[HSE06@PBE] cubic Mg₂SiO₄ [No. 227]: computed band gap = 6.94 eV; vs lab value: Mg2SiO4 (forsterite, Pnma): band gap 8.7 eV (300 K, normal-incidence specular reflectance)
[PBEsol] β-Mg₂Si, -0.75% [110] uniaxial strain: bulk modulus K = 57 GPa; vs lab value: unstrained Mg2Si (Fm-3m): bulk modulus 55 GPa